First-principles data

When Nb2Ti2C3 [No. 160] is calculated with DFT-PBEsol, the ΔHf is -0.71 eV/atom.
When Ag2ZnIn [No. 69] is calculated with DFT-HSE06, the calculated band gap Eg is 0.00 eV.
When Cd3Mg3S4Se2 [No. 156] is calculated with DFT-r2SCAN, the ΔHf is -1.18 eV/atom.
In the lab, CsAlO2 (Fd-3m) shows a volume of 16.60 Å³/atom (diffraction). We ran rVV10 on cesium aluminate [No. 141] and found that its mean atomic volume is 17.2 Å^3/atom.
When Mg2ZnN2 [No. 139] is calculated with DFT-HSE06, the calculated band gap Eg is 1.31 eV.
We ran DFT-r2SCAN on Sr2IrPtIn4 [No. 38] (fixed Sr2CoIrIn4 cell) (remark: without LO-TO splitting) and found that its highest Γ-point phonon frequency is 164 cm-1.
We ran DFT-PBEsol on LuBr2I [No. 63] and found that its ΔHf is -1.79 eV/atom.
When Ba2Ag2SeTeF2 [No. 99] is calculated with WC, the reciprocal of the direction-averaged inverse hole effective mass is 0.505 mₑ.
We ran PBEsol+SOC on KZn4P2As [No. 123] and found that its incompressibility is 40 GPa.
We ran r2SCAN+SOC on Sc2AsTe [R-3m] and found that its density of states within about 0.2 eV of the Fermi energy is 0.463 states/eV per atom and its mean Fermi velocity ⟨vF⟩ is 4.704 10⁵ m/s.
We ran Stillinger-Weber (force field) on ZnCd4S3Te2 [No. 1] and found that its polycrystalline shear wave velocity is 2.366 km/s and its Debye characteristic temperature from elastic data is 261.4 K.
When MnHgCl2 [C2/m] (+1.6% biaxial strain in the (010) plane) is calculated with TASK, the net magnetic moment μ is 0.00 μB per atom.
When ZrSc7Sn4 [No. 121] is calculated with r2SCAN+SOC, the mean atomic volume is 23.8 Å^3/atom.
When GdScO2 [No. 166] (at 8 gigapascals) is calculated with MACE-MPA-0 (machine-learned potential), the mean atomic volume is 16.6 Å^3/atom.
We ran DFT-r2SCAN on Ag2HgGeTe4 [No. 121] (biaxial ε∥ = +1.5%, (100) plane) and found that its mean atomic volume is 32.6 Å^3/atom.
We ran DFT-PBEsol on Ga5Al3P8 [No. 156] and found that its electron effective mass is 0.32 mₑ.
We ran DFT-HSE06 on Al3NPAs [No. 44] (at 5 gigapascals) and found that its calculated lowest direct bandgap is 1.312 eV.
When Mg4YSc3Ir2 [Amm2] (-2.25% biaxial strain in the (010) plane, other dimensions held) is calculated with DFT-r2SCAN (remark: without LO-TO splitting), the highest Γ-point phonon frequency is 288 cm-1.
We ran PET-OMAD-S+D3(BJ) (machine-learned potential) on GaBNAs [No. 187] (biaxial ε∥ = -2%, (0001) plane) (remark: doubtful: it relaxed to a cell whose proportions differ from the given one's by over 8%) and found that its mean atomic volume is 14.6 Å^3/atom.
We ran DFT-PBEsol on CaIr2SiGe [No. 107] (remark: without LO-TO splitting) and found that its highest Γ-point phonon frequency is 413 cm-1.
We ran r2SCAN+SOC on Cs4PdPtH4 [No. 65] and found that its reciprocal of the direction-averaged inverse hole effective mass is 0.988 mₑ and its mixing energy relative to Cs2PdH2 and Cs2PtH2 in the I4/mmm structure is -0.452 meV/atom.
We ran DFT-PBEsol on Sc3RhGa2 [No. 123] and found that its ΔHf is -0.77 eV/atom.
We ran DFT-HSE06 on InF [I4/mmm] and found that its calculated lowest direct bandgap is 2.464 eV.
When ferroelectric sodium nitrite is calculated with PET-OMat-S (machine-learned potential), the lowest optical phonon frequency at Γ (imaginary shown as negative) is 121.5 cm-1.